First-principles data

Compound  Symmetry  System  experiment  Method  Volume [Å³ per atom]
KNaMgSiS4  I222  -  -  MACE-MPA-0 (machine-learned potential)  22.5
MgCd3Te3S  Cm  -  -  GGA-PBEsol  31.2
RaSrF2  R-3m  -  -  GGA-PBEsol  29.3
BaPt2As  I-42d  -  -  BEEF-vdW  28.8
TlCdInI2Br4  C2  -  -  TM  35.9
BeZn3Te4  P-4m2  biaxially strained by +2.4% in the (100) plane  -  SevenNet-l3i5 (machine-learned potential)  28.9
zinc-blende SrO  F-43m  -  SrO (Fm-3m): volume 14.99 Å³/atom (diffraction)  r²SCAN  21.8
Hg4SSe2Te  I-42m  -  -  Stillinger-Weber (force field)  28.6